DFT results

* rutile TaO2 (space group P42/mnm), (101) surface: r²SCAN work function 3.39 eV
* MgSnP2 (space group I-42d): HSE06 computed least direct gap 2.11 eV, computed band gap with spin-orbit coupling 2.09 eV
* AsPd6Sr2 (space group Fm-3m): r²SCAN net moment 0.00 μB per atom
* rubidium oxalate (space group Pbam): G0W0 with spin-orbit coupling computed band gap 6.90 eV
* S2Si3Te (space group P3m1): rev-vdW-DF2 energy of formation 0.06 eV per atom
* Ba2Cu2CoO2S2 (space group I4/mmm): r²SCAN largest atomic moment 2.38 μB, magnetisation 0.00 T [experiment: ordered moment = 4.45 μB (for Co, powder neutron diffraction)]
* L21 Au2InTh: r²SCAN+rVV10 shear modulus 24 GPa, Young's modulus 68 GPa
* Pt3Ge4 (space group R-3m), interstitial N: r²SCAN volume that one added N atom takes up 14.2 Å³, change of the cell's net moment with one N atom added 0.00 μB
* NiSbY (space group F-43m): r²SCANh volume 21.0 Å³ per atom [experiment: volume = 20.96 Å³/atom (diffraction)]
* Ag2AlInTe4 (space group I-4), (101) facet: r²SCAN+rVV10 surface energy 0.41 J/m²
* Mn4Al11 (space group P-1): r²SCAN root-mean-square Fermi velocity 3.28 10⁵ m/s, plasma frequency along a 2.29 eV, plasma frequency along b 2.89 eV, plasma frequency along c 2.30 eV
* Se2Te (space group R-3m): r²SCAN+rVV10 volume 28.1 Å³ per atom
* Bi3CuZr5 (space group P63/mcm): r²SCAN+rVV10 bulk modulus 115 GPa
* monoclinic barium orthotitanate, (110) facet: r²SCAN surface energy 0.69 J/m²
* HfTa2AlC2 (space group P63/mmc): r²SCAN surface energy of the lowest termination of the easiest face 2.20 J/m², work function of the lowest termination of the easiest face 4.00 eV
* lithium aluminate (space group P41212): r²SCAN bulk modulus 101 GPa
* CeGa2Ru (space group P21/m): r²SCAN energy of formation -0.67 eV per atom
* rutile hafnium oxide, no spin: r²SCAN volume 12.6 Å³ per atom [experiment: HfO2 (P21/c): volume = 11.53 Å³/atom (diffraction)]
* W6Mo (space group R-3), (70-71) surface: r²SCAN work function 4.26 eV
* HfO4Sn (space group Pmn21), no spin: r²SCAN volume 12.3 Å³ per atom
* AlCrGa14O24 (space group P1): r²SCAN volume 10.4 Å³ per atom
* Zn2Sn3O8 (space group C2/m): r²SCAN bulk modulus 138 GPa
* tin sesquioxide (space group R-3): optB86b-vdW exfoliation energy 15.3 meV/Å²
* Al2Ir2La (space group P4/nmm): r²SCAN density 10.15 g/cm³, energy above competing phases -18 meV/atom, cohesive energy 6.04 eV/atom, states at Fermi level 0.41 per eV per atom
* GaLa3MnSe7 (space group P63): r²SCAN+rVV10 volume 25.6 Å³ per atom [experiment: volume = 25.68 Å³/atom (293 K, diffraction)]
* NaPm3Se4 (space group Pm-3m): r²SCAN+rVV10 density 6.28 g/cm³, energy above competing phases -15 meV/atom, states at Fermi level 0.22 per eV per atom
* beta-Mn-type Al2CW3, (111) facet: r²SCAN surface energy 2.33 J/m²
* As2Bi4S3 (space group P-3m1), Zn_i: the study of a defect (r²SCAN+rVV10, against HSE06's band edges) defect's formation energy in mid-gap, under the growth that favours it 0.02 eV, interstitial's formation energy in mid-gap, from its element -1.17 eV
* Mg2Sr Laves phase: GGA-PBEsol net moment 0.00 μB per atom
* Ca2CdS3 (space group Fdd2): r²SCAN net moment 0.00 μB per atom
* SrGaAsO (space group P63mc): r²SCAN+rVV10 net moment 0.00 μB per atom
* Bi2SrZn (space group I4/mmm), H_i: r²SCAN+rVV10 binding energy of one added H atom -0.55 eV, volume that one added H atom takes up 4.5 Å³, change of the cell's net moment with one H atom added 0.00 μB